Computed values

LDA predicts that Al3InP3Sb (Pmm2) ((001) biaxial strain, ε = -1.5%) (remark: without LO-TO splitting) has a highest phonon wavenumber at q = 0 (without LO–TO splitting) of 436 cm-1.
rVV10 gives Pb2TiS3Se3 (P3m1) a density of states N(E) averaged over approximately EF ± 0.2 eV of 0.474 states/eV per atom.
HSE06 predicts that OsNaKO4 (I-4) has a theoretical Eg^dir of 2.724 eV.
PBEsol predicts that YC3O6H3 (R3m) has a lowest zone-centre optic mode frequency (negative when imaginary) of 135.9 cm-1, a relative permittivity εr (electronic contribution, averaged over directions) of 3.184, a static refractive index n(0) averaged over directions of 1.784 and a double refraction (ne − no) of -0.008.
rev-vdW-DF2 predicts that Ni3C (R-3c) (+2.4% biaxial strain in the (0001) plane) has a theoretical energy band gap of 0.00 eV.
vdW-DF-cx gives RbLi2SbBr6 (R-3) an incompressibility of 16 GPa.
GW (G0W0 from r²SCAN) predicts that BaSbO3 (R-3) has a theoretical energy band gap of 1.73 eV. Experimentally, BaSbO3 (breathing-distorted cubic perovskite, Fm-3m) has a smallest direct gap of 2.54 eV (powder, 300 K, diffuse reflectance spectroscopy).
PET-MAD-S 1.6+D3(BJ) (machine-learned potential) predicts that Mg3RbKGeP4 (P2) (uniaxial strain ε = +1.2% along [001]) has an average volume per atom of 24.6 A^3/atom.
PBE0+SOC predicts that HfCuBiS4 (Imma) has a theoretical Eg^dir of 1.919 eV.
HSE06 gives 1T-niobium ditelluride a density of states N(E) averaged over approximately EF ± 0.2 eV of 0.519 states/eV per atom and a mean magnitude of the group velocity on the Fermi surface of 5.648 10⁵ m/s.
PBEsol gives Cu2NaKTeSe (C2/m) a polycrystalline shear modulus in the Voigt-Reuss-Hill approximation of 22.02 GPa, a Hill Young's modulus EH of 55.27 GPa, a highest zone-center phonon frequency of the computed cell of 217.1 cm-1, an energy of mixing ΔE_mix (reference states: KNaCu2Te2 and KNaCu2Se2, both in space group P-3m1) of 9.049 meV per atom, a Poisson's ratio (Voigt–Reuss–Hill average) of 0.255 and a polycrystalline longitudinal sound velocity of 3.795 km s⁻¹.
optB88-vdW predicts that Zn4Mg3O7 (R3m) has an electron effective mass of 0.26 m0.
PBEsol gives discandium carbide (Sc2C) (R-3m) a heat of formation of -0.49 eV per atom.
MS0 predicts that tantalum tetrafluoride (TaF4) (I4/mmm) has a density of states N(E) averaged over approximately EF ± 0.4 eV of 0.516 states/eV per atom.
N12 gives In3AlN4 (P-43m) (remark: doubtful) a static refractive index n(0) averaged over directions of 2.876.
HISS+SOC gives Li4Cs2Br5Cl (I-42m) a polycrystalline longitudinal sound velocity of 3.017 km s⁻¹, an isotropic aggregate VS of 1.632 km s⁻¹ and a ΘD (elastic) of 176.7 K.
PBEsol gives Al2Cu2SeTe3 (C2) a heat of formation of -0.36 eV per atom.
PBEsol+SOC predicts that CoMn2Ge (F-43m) (uniaxial strain ε = +1.5% along [001]) (remark: doubtful) has a theoretical energy band gap of 0.00 eV.
LDA predicts that SnPt2S2Te2Se2 (Cm) (remark: doubtful: it includes the strain energy of another functional's geometry) has a heat of formation of -0.41 eV per atom.
PBEsol predicts that Mg4SSe3 (Pm-3m) has an average volume per atom of 19.5 A^3/atom.
HSE06 predicts that Pt2Nb (Immm) (+4.5% [100]/[001] shear strain) (remark: without LO-TO splitting) has a highest phonon wavenumber at q = 0 (without LO–TO splitting) of 200 cm-1.
r²SCAN+D3(BJ) gives Zn4MgSeTe4 (Imm2) a lowest zone-centre optic mode frequency (negative when imaginary) of 38.35 cm-1, a relative permittivity εr (electronic contribution, averaged over directions) of 6.935 and a static refractive index n(0) averaged over directions of 2.634.
HSE06 predicts that ZnIr2V (P4/mmm) (at 4 GPa) has a theoretical energy band gap of 0.00 eV.
r²SCAN gives In2Ni3Ge (P6/mmm) ((11-20) biaxial strain, ε = -1.6%) an average volume per atom of 15.8 A^3/atom.